BaTm2Se4 (space group Pnma)
functional: r2SCAN+rVV10
volume: 27.7 Å³/atom
measured: volume = 27.75 Å³/atom (110 K, diffraction)

N1 Sc1 Ti3 (space group Pmn2₁)
functional: DFT (r2SCAN)
volume: 15.8 Å³/atom

Cd3 O1 Ti3(110) (space group Fd3̄m)
functional: DFT (r2SCAN)
surface energy: 0.95 J/m2

Hg2 Np1 O4 (space group P1̄)
functional: r2SCAN+rVV10
calculated band gap: 1.34 eV

ordered W₀.₄Mo₀.₆ (space group I4/mmm)
functional: DFT (r2SCAN)
volume: 15.7 Å³/atom

Ce1 Cu2 Li1 P2 (space group P3̄m1)
functional: DFT (r2SCAN)
elongation of the equilibrium shape: 1
flatness of the equilibrium shape: 1.35
share of the equilibrium shape on its main form of face: 52 %
mean surface energy of the equilibrium shape: 0.79 J/m²
formation energy of a 5 nm particle: -0.792 eV per atom
sphericity of the equilibrium shape: 0.86

NaLuS₂ (sodium lutetium sulfide) (space group R3̄m)
functional: r2SCAN+rVV10
bulk modulus: 55 GPa

O2 Sb2 Te1 (space group I4/mmm)
functional: r2SCAN+rVV10
volume: 18.4 Å³/atom